At the HSE level, Cu₂AgSb (space group P4/mmm, #123) shows an electronic density of states near the Fermi level (within about 0.2 eV) of 0.240 states/eV per atom.
At the HSE06+D3(BJ) level, Te₃As₄ (space group R3̄m, #166) (remark: doubtful: the average over energy may be far from the value at the Fermi level itself, and can even change the other way) shows an electronic density of states near the Fermi level (within about 0.2 eV) of 0.098 states/eV per atom.
At the r²SCAN level, LiTaO₃ (space group Pnma, #62) (under 6 GPa) shows a volume of 9.2 Å^3/atom. In the lab, LiTaO3 (R3c) at ambient pressure shows a volume of 10.57 Å³/atom (293 K, diffraction).
According to HSE, Ag₂HgSiSe₃Te (space group Cm, #8) (remark: doubtful) has a calculated band gap of 0.83 eV.
At the LDA level, Rb₂KAu₃Bi₂ (space group R3̄m, #166) (remark: doubtful: it includes the strain energy of another functional's geometry) shows an E_f of -0.33 eV/atom.
According to HSE, Cs2CrClBr5 (space group I4mm) (-1.2% biaxial strain in the (001) plane) has a calculated band gap of 0.00 eV.
According to r²SCAN, Ti₃Cr₂ (space group R3̄m, #166) (at the lattice parameters of Ti₃Mo₂) has an average nearest-neighbor distance of 2.543 Å and an average Cr-site bond length (8 nearest neighbors) of 2.695 Å.
At the rev-vdW-DF2 level, WTiTe₄ (space group Cmm2, #35) shows a volume of 26.3 Å^3/atom.
According to r2SCAN+D3(BJ), Pt₂ZnGe₂ (space group P3̄m1, #164) (under 8 GPa) has an electronic density of states near the Fermi level (within about 0.2 eV) of 0.362 states/eV per atom.
At the GW (G0W0@HSE06) level, SrGaSiH (space group P3m1, #156) ((101̄0) plane strained biaxially by -2.4%) shows a calculated band gap of 0.98 eV.
At the MACE-MPA-0 (machine-learned potential) level, MnFe₂Co₃ (space group C2/m, #12) shows a Voigt–Reuss–Hill shear modulus of 69.35 GPa, a VRH-averaged elastic modulus E of 181.7 GPa, a Voigt-Reuss-Hill Poisson ratio ν_VRH of 0.310, a longitudinal sound velocity v_l (polycrystalline) of 5.519 km s⁻¹, a polycrystalline transverse sound velocity of 2.894 km s⁻¹ and an elastic-constant Debye temperature T_D of 427.2 K.
According to r²SCAN, LiCuSe (space group P6₃/mmc, #194) has a lowest optical-branch frequency at the BZ center (negative for an imaginary mode) of -45.41 cm⁻¹.
At the r²SCAN level, ordered In₀.₂₅Al₀.₇₅As (space group Pmm2, #25) shows a volume of 24.1 Å^3/atom.
According to HISS, L12 Pt₃Sn (space group Pm3̄m, #221) (+5.4% shear, axes [110] and [001]) has a calculated band gap of 0.00 eV.
According to r²SCAN, KVCl₆ (space group F4̄3m, #216) (under uniaxial strain of +2% in the [111] direction) has a volume of 28.5 Å^3/atom.
At the r²SCAN level, SrGa₆ (space group Pm3̄m, #221) shows a D_calc of 4.108 g cm⁻³, an average nearest-neighbor distance of 2.597 Å, a lattice parameter along the a axis of 5.892 Å and an average Sr-site bond length (24 nearest neighbors) of 4.323 Å.